DFT results

According to r²SCAN, orthorhombic In₂SnO₅ (indium tin oxide) [Pnnm] has an electrons' distance to the next band at their edge of 2.66 eV, a holes' least distance to the next band, among the states near their edge of 0.00 eV, a hole mass in the lightest direction of 0.71 mₑ, a hole mass in the heaviest direction of 17.99 mₑ, a distance from the holes' edge to the other spin's of 0.00 eV and a holes' distance to the next band at their edge of 0.00 eV.
According to r²SCAN, the (101̄2) surface of trigonal ZrCu₂P₂ (zirconium copper phosphide) [P3̄m1] has a surface energy of 0.9 J/m².
According to HSE, tetragonal KCuO (potassium copper oxide) [I4/mmm] has a computed band gap of 2.9 eV.
At the r2SCAN+rVV10 level, tetragonal Pt₄Cd₃In intermetallic [I4/mmm] shows a net moment of 0.0 μB per atom.
According to r²SCAN, orthorhombic Ru₅Pt intermetallic [Cmmm] has a shear modulus of 200 GPa and a Young's modulus of 498 GPa.
At the r²SCAN level, tetragonal Ta₃W₂ intermetallic [I4/mmm] shows an energy of formation of -0.1 eV per atom.
According to r2SCAN+rVV10, rhombohedral CaBi₂Te₄ (calcium bismuth telluride) [R3̄m] has an exfoliation energy of 18.1 meV/Å² and an exfoliation energy without the dispersion term of 4.29 meV/Å².
According to the study of a defect (r2SCAN, against HSE06's band edges), Mn on Ag's site in Ag2CdSiS4 [Pmn21] has a defect's formation energy in mid-gap, under the growth that favours it of 0.37 eV.
At the G0W0 with spin-orbit coupling level, tetragonal AgMg₂InTe₄ (silver magnesium indium telluride) [I4̄2m] shows a computed band gap of 2.2 eV.
According to r2SCAN+rVV10, cubic Ti₆AuGa intermetallic [Pm3̄] has a bulk modulus of 134 GPa.
According to r2SCAN+rVV10, orthorhombic Cu₂MgSiSe₄(010) surface [Pmn2₁] has a semilocal electron affinity of 3.70 eV and a semilocal ionisation energy of 5.06 eV.
At the the study of adsorption in HSE06+D4 (starting from r2SCAN's structures) level, the (001) surface of tetragonal YTi₂Ir₂ intermetallic [I4/mmm] (remark: on one of two sides that nearly tie) shows an adsorption energy of H by HSE06+D4 of -0.73 eV.
According to r2SCAN+rVV10, orthorhombic LiI·H₂O [Pmma] has an energy of formation of -1.2 eV per atom. As measured, LiI(H2O)1 (phase not stated) has a formation enthalpy of -141.09 kcal/mol (298 K).
According to r²SCAN, tetragonal PrCo₂As₂ (praseodymium cobalt arsenide) [I4/mmm] has a density of 8.08 g/cm³, an energy above competing phases of 65 meV/atom and a states at Fermi level of 0.42 per eV per atom.
According to r²SCAN, AlSb [F-43m] has an electronic permittivity by r2SCAN of 10.21. As measured, AlSb (F-43m) has an electronic permittivity of 10.24.
At the r2SCAN+rVV10 level, orthorhombic Zr₄AlN₂ (zirconium aluminum nitride) [Cmcm] shows a net moment of 0.0 μB per atom.
At the r²SCAN level, the (221) surface of L12 CrPd3 [Pm-3m] shows a work function of 4.6 eV.
According to r²SCAN, the (211) surface of cubic Ti₆InBi intermetallic [Pm3̄] has an adsorption energy of whole CO2 in r2SCAN of -3.97 eV.
At the r2SCAN+rVV10 level, orthorhombic SrZn₂O₃ (strontium zinc oxide) [Cmc2₁] shows a shear modulus of 28 GPa and a Young's modulus of 78 GPa.
According to r²SCAN, the (101̄0) surface of hexagonal Y₂Ni₁₂Sb₇ (yttrium nickel antimonide) [P6̄] (NM calculation) has a surface energy of 0.8 J/m².
According to r²SCAN, orthorhombic ordered Sc₀.₂₅Al₀.₇₅N [Amm2] has a density of 3.31 g/cm³, an energy above competing phases of 201 meV/atom and a cohesive energy of 5.82 eV/atom.
According to r²SCAN, orthorhombic LuAsSe [Pnma] has a bulk modulus of 83 GPa.
At the HSEsol level, orthorhombic CdSnO₃ shows a volume of 12 Å³ per atom.
At the r2SCAN+rVV10 level, monoclinic In₄Se₃S₂(201̄) surface [C2/m] shows a surface energy of 0.4 J/m².
At the HSE06+D3 level, tetragonal CuCd₂GaSe₄ (copper cadmium gallium selenide) [I4̄2m] shows a volume of 24 Å³ per atom.
According to r²SCAN, Be15CrS16 [R3m] (remark: the magnetic order is undecided) has a net moment of 0.1 μB per atom.
According to a learned potential, on slabs that it relaxed and DFT didn't, hexagonal Zr₃O (zirconium oxide) [P6₃22] has a mean surface energy of the equilibrium shape, from slabs that a learned potential relaxed and DFT didn't of 2.09 J/m², a share of the equilibrium shape on its main form of face, from slabs that a learned potential relaxed and DFT didn't of 55.8 %, a flatness of the equilibrium shape, from slabs that a learned potential relaxed and DFT didn't of 1, an elongation of the equilibrium shape, from slabs that a learned potential relaxed and DFT didn't of 1.05 and a sphericity of the equilibrium shape, from slabs that a learned potential relaxed and DFT didn't of 0.96.
According to r2SCAN+rVV10, monoclinic BiFeO (bismuth iron oxide) [P2/c] has an energy of formation of -0.7 eV per atom.
At the r2SCAN+rVV10 level, the (151) surface of orthorhombic ScGe₂ (scandium germanide) [Cmcm] shows a surface energy of 1.3 J/m².
At the r²SCAN level, La2CuInS5 [Pnma] shows a net moment of 0.0 μB per atom.
According to r2SCAN+rVV10, trigonal Au₄In₃Sn₂Sb (gold indium tin antimonide) [P3m1] has a shear modulus of 16 GPa and a Young's modulus of 46 GPa.
According to HSE, rhombohedral Tl₂SrTe₂ (thallium strontium telluride) [R3̄m] has a computed least direct gap of 1.97 eV and a computed band gap with spin-orbit coupling of 1.28 eV.